Calculated properties

Crystal; Symmetry; experiment; Theory; Volume [Å³ per atom]
Ga2FeZr6; P-62m; -; r2SCAN; 19.9
Cs(UO2)2(C2O4)2(OH)·H2O; P21/m; -; r2SCAN+U; 15.1
La3Al2Ge4; C2/m; -; r2SCAN; 23.3
Sn2Pd4MgSc; R-3m; -; r2SCAN; 17.1
Zn5Ni5Sr2; Pmmm; -; r2SCAN; 15.8
Cs5S3; I4/m; -; r2SCAN+rVV10; 37.1
In8AgPt6; R-3; -; r2SCAN; 20.0
AlGaHgSe4; I-4; -; r2SCAN+rVV10; 25.5
KVO2(IO3)2·H2O; P2_12_12_1; volume 14.29 Å³/atom (293 K, diffraction); r2SCAN; 14.1
MgBa2PoO6; Fm-3m; -; r2SCAN; 14.3
TlNpO5P; C2/c; -; r2SCAN+U; 16.0
Al2GaRhSc3Ge2; Amm2; -; r2SCAN; 17.3
AlAgFr2F6; Fm-3m; -; r2SCAN; 17.1
Al2Sc5As; I4/mcm; -; r2SCAN; 20.6
GaAu2Na6; R-3m; -; r2SCAN; 25.1
AlCuHf; Amm2; -; r2SCAN; 15.8
Zn10AgZr; Pmmm; -; r2SCAN; 15.5
Mn5CuS8; F-43m; -; r2SCAN; 18.0
Co2ZnPbF8; P2/m; -; r2SCAN+U; 13.4
NiPdAl; P4/nmm; -; r2SCAN; 13.2
CrBa2Cl6; P2_1/c; -; r2SCAN+U+rVV10; 27.6
Ba4N2ClF; R-3m; -; r2SCAN+rVV10; 24.8
Ga3Zn5; I-4m2; -; r2SCAN; 15.4
AuYGeTe3; Cmcm; -; r2SCAN+rVV10; 28.6
tin(II) phenylphosphonate; Cc; volume 12.30 Å³/atom (293 K, diffraction); r2SCAN+rVV10; 11.5
Ga4La3Si2; C2/m; -; r2SCAN; 22.9
AcCeN2I; P2_1/m; -; r2SCAN+rVV10; 25.8
Ba2CuSb3; Fmmm; -; r2SCAN+rVV10; 32.7
CuAg2LiCl6; P1; -; r2SCAN; 21.9
GaNaGe2O6; C2/c; volume 11.46 Å³/atom (293 K, diffraction); r2SCAN; 11.4
Zn2Pt2La3Si4; Immm; -; r2SCAN; 20.6
Al2Pt2Sr; I4/mmm; -; r2SCAN; 19.8